1. Na6NBi (space group P-6m2): PET-MAD-S 1.6 (machine-learned potential) (remark: without LO-TO splitting) ω_max(Γ) 281 cm⁻¹
2. CoPdSi₂ (space group No. 31): PBE formation energy -0.49 eV per atom
3. elemental manganese (Mn) (space group No. 225): PBEsol ρ_calc 8.809 g/cc, mean nearest-neighbour distance 2.447 Å, lattice constant a 3.460 Å, Mn-site bond length averaged over the 12 nearest neighbours 2.447 Å; vs experiment: Mn (α, body-centered cubic, I-43m): density = 7.44 g/cm³
4. WSn4S10 (space group P-3m1): rVV10 ρ_calc 4.799 g/cc, mean nearest-neighbour distance 2.583 Å, lattice constant a 3.658 Å, cell parameter along the c axis 29.24 Å, W-site bond length averaged over the 6 nearest neighbours 2.515 Å
5. Sr₂TiSnO₆ (space group No. 225), biaxially strained by +2% in the (001) plane: PET-MAD-S 1.6 (machine-learned potential) strain energy 10.68 meV atom⁻¹, average in-plane stress (σxx + σyy)/2 (tensile > 0) 6.518 GPa
6. Cs₂TlBiBr₆ (space group No. 225), -2.4% biaxial (001) strain at constant perpendicular cell length: PBE electron effective mass 0.24 m_0
7. HfSn3S8, sheet, +1% biaxial strain in its plane: LDA ionisation energy 6.77 eV
8. FeNiSi₄ (space group No. 166): PET-OMat-S (machine-learned potential) lowest ω_opt(Γ) (< 0 if imaginary) 93.73 cm⁻¹
9. Si₂GeO₆ (space group No. 21), biaxially strained by -1% in the (100) plane: HSE06@PBE calculated energy band gap 6.61 eV
10. Cs₂PbTe₃ (space group No. 63): r²SCAN (remark: doubtful: it includes the strain energy of another functional's geometry) formation energy -0.82 eV per atom
11. Si₃C (space group No. 156), biaxially strained by +2.4% in the (0001) plane: PBEsol average volume per atom 15.4 Å³/atom
12. MgZnSe2 (space group P3m1): PBE0@PBE calculated direct band gap 3.218 eV
13. FeCl2 (space group C2/m), +1.5% uniaxial strain along [010]: HSEsol (remark: not the ground state) net magnetic moment μ 0.00 Bohr magnetons per atom; vs experiment: unstrained FeCl2 (R-3m): saturation moment per atom = 1.467 μB (single crystal, in a saturating field, 4.2 K, saturation magnetisation above the metamagnetic transition)
14. GdAsP₂ (space group No. 12): PBE+U average volume per atom 20.3 Å³/atom
15. GeSi₂C₃ (space group No. 156): rev-vdW-DF2 average volume per atom 11.6 Å³/atom
16. WSnS4 (space group P3m1): LDA D(E) averaged from about 0.2 eV below to about 0.2 eV above EF 0.231 states/eV per atom
17. RuSi₂ (space group No. 225): SCAN lowest ω_opt(Γ) (< 0 if imaginary) 271.2 cm⁻¹
18. BST 50/50 (BaSrTi₂O₆) (space group No. 225), at 20 GPa: PBEsol (remark: doubtful) harmonic average of the effective mass of holes over crystal directions 1.055 m_0
19. Cs4TiSnCl12 (space group P4/mmm), at 1 GPa: PBEsol ΔV/V0 -6.569 %
20. GeSc2Te4, sheet, +2.4% uniaxial strain along a shortest lattice vector: PBEsol harmonic average of the effective mass of holes over crystal directions 0.241 m_0, strain energy 2.844 meV atom⁻¹, 2D uniaxial stress σ (positive in tension) 2.015 N/m
21. HgZnSeTe (space group No. 156): Stillinger-Weber (force field) average volume per atom 28.2 Å³/atom
22. Ba₂BiTaO₆ (space group No. 148), biaxially strained by -1% in the (0001) plane: vdW-DF2 average volume per atom 17.0 Å³/atom
23. LiAg3 (space group I4/mmm): LDA D(E) averaged from about 0.2 eV below to about 0.2 eV above EF 0.269 states/eV per atom, average electron speed at the Fermi level 11.01 10⁵ m/s
24. MnFe₂Pd₄Ni₅ (space group No. 25), biaxially strained by +2% in the (001) plane: PW91 D(E) averaged from about 0.4 eV below to about 0.4 eV above EF 0.828 states/eV per atom, spin polarisation of the electronic states near the Fermi level -45.61 %, largest single-site spin moment (m_max) 3.532 Bohr magnetons
25. PdAu₃In (space group No. 156): PET-OMat-S (machine-learned potential) lowest ω_opt(Γ) (< 0 if imaginary) 32.62 cm⁻¹
26. Rb2MoO4 (space group C2/m), +2.25% uniaxial strain along [100], other dimensions held: PBEsol calculated energy band gap 4.40 eV
27. ZrTi₃O₈ (space group No. 3): PBE (remark: doubtful) formation energy -3.10 eV per atom
28. HfTi3O8 (space group Immm), +2.4% biaxial strain in the (001) plane: r²SCAN (remark: doubtful) electron effective mass 0.92 m_0
29. TaW₃Si₃Ge (space group No. 25), biaxially strained by -0.8% in the (100) plane: LDA D(E) averaged from about 0.2 eV below to about 0.2 eV above EF 0.527 states/eV per atom
30. MgGaAlSe₄ (space group No. 82): GW (G₀W₀@PBE) calculated energy band gap 3.61 eV
31. Hg3Zn2SeTe4 (space group R3m), -0.5% biaxial strain in the (0001) plane: Stillinger-Weber (force field) strain energy 0.358 meV atom⁻¹, average in-plane stress (σxx + σyy)/2 (tensile > 0) -0.380 GPa
32. SrAsNO₂ (space group No. 123): LDA D(E) averaged from about 0.4 eV below to about 0.4 eV above EF 0.266 states/eV per atom